First-principles data

- B1 lithium hydride, 20 GPa: PBEsol Poisson's ratio ν<sub>H</sub> in the Hill approximation 0.169, polycrystalline longitudinal sound velocity 13.49 km s⁻¹, isotropic aggregate V<sub>S</sub> 8.513 km s⁻¹, θ<sub>D</sub> from the mean sound velocity 1558 K; vs experiment: LiH (Fm-3m) at ambient pressure: Poisson's ratio = 0.106 (isotropic average of measured elastic constants), longitudinal speed of sound = 10.05 km/s (polycrystal, 298 K, 7Li isotope, ultrasound), transverse speed of sound = 6.75 km/s (polycrystal, 298 K, 7Li isotope, ultrasound), Debye temperature = 936 K (0 to 298 K, calorimetric, average over temperature range)